Simulation summary

Crystal  Space group  Case  experiment  Functional  Remark  Calculated minimum direct energy gap [eV]
Ga2Al3N5  C2/m, monoclinic  (001) facet, 9.2 Å thick film  Ga2Al3N5 (alloy, P63mc): band gap = 5.0 eV (film, 10 K, band-edge photoluminescence peak)  HSEsol  -  3.311
HgZn4Te5  R3m, rhombohedral  -  -  r2SCAN  -  0.863
Mg2CdZn2Se5  R3m, rhombohedral  -  -  HISS  -  2.568
trigonal K2SiH6  -  (11-20) facet, 5.3 Å thick film  -  r²SCAN+D4  -  2.151
HgZn2Se3  Cc, monoclinic  (010) facet, 6.2 Å thick film  -  HSE03  -  2.112
KCaSbI6  P312, trigonal  (11-20) facet, 15.7 Å thick film  -  HSE06  -  3.021
Zn2Ge3O8  C2/m, monoclinic  (100) facet, 4.8 Å thick film  -  PBEsol  -  2.917
Mg2Cd3STe4  Cm, monoclinic  -  -  HSE06  -  2.021
Ca2AsH  P4/nmm, tetragonal  -  -  r²SCAN+rVV10  -  1.845
Cd3S2Se  Cc, monoclinic  (010) facet, 7.3 Å thick film  -  HSE06  -  2.449
Na2Li2CaBi2  R-3m, rhombohedral  (11-20) facet, 12.3 Å thick film  -  HSE06  -  0.947
CuInS2  Pnma  -  CuInS2 (I-42d): band gap = 1.53 eV (bulk)  HSE06  -  1.401
CaPb2Te3  -  film, in (010) orientation,, approx. thickness 10 Å, Sr instead of the outermost Ca  -  WC  -  1.261
Pb4CdS3Se2  I4mm  -  -  HSE06  -  1.090
full-Heusler Sr2AuBi  -  (110) facet, 13.9 Å thick film  -  r2SCAN  -  0.409
Sr2YTaO6  P21/c  (010) surface, 11.7 Å film  bulk Sr2YTaO6 (P21/c): optical gap = 4.7 eV (at room temperature, from the onset of optical absorption)  HSE06  -  4.856
LiO2Cl  P4_2/ncm, tetragonal  2D sheet, 1L  -  GW (G₀W₀@PBEsol)  doubtful  7.342
RbSrCl2Br  P4/mbm, tetragonal  (101) facet, 4.7 Å thick film  -  HSE06  -  5.333
padmaite (PdBiSe)  -  (001) facet, 6.4 Å thick film  -  HSE06  -  0.796
InNbO4  C2/m, monoclinic  (110) facet, 11.1 Å thick film  -  HSE06  -  5.008
CuIrS2  P2_1/m, monoclinic  (110) facet, 12.2 Å thick film  -  HSE06  -  1.811
Mg2C3  C2/m, monoclinic  (010) facet, 7.0 Å thick film  -  HSE03  -  2.298
Ga2AlAs3  Cc, monoclinic  (010) facet, 6.9 Å thick film  -  HISS+SOC  -  2.232
YWN3  Ama2, orthorhombic  (010) facet, 14.5 Å thick film  -  HSE06  -  2.860
Sc2O2ClBr  Pmm2, orthorhombic  2D sheet, 1L  -  N12  -  3.271
Zn2GaNO2  Cmc2_1, orthorhombic  (100) facet, 9.6 Å thick film  -  HSE06  -  2.888
In4GaP5  I-4  -  Ga0.2In0.8P (alloy, F-43m): band gap = 1.54 eV (single crystal, 300 K, direct, absorption)  r2SCAN  -  1.230
Mg2ZnO3  Cmmm  (010) surface, 19.1 Å film  -  N12-SX  -  4.718
Hg3Zn2Te5  I-4m2, tetragonal  -  -  HSE06  -  0.648
MgCuP  P6_3mc, hexagonal  (11-20) facet, 11.8 Å thick film  -  sX-LDA  doubtful: the cells may differ in a second way, such as a distortion that only some of them made, so their differences needn't come from the stated change  0.916
Pb5Se4Te  I4/mmm  (110) surface, 12.4 Å film  -  HSE06  -  1.289
InGa3PAs3  P1  (010) surface, 4.0 Å film  -  r2SCAN  -  2.165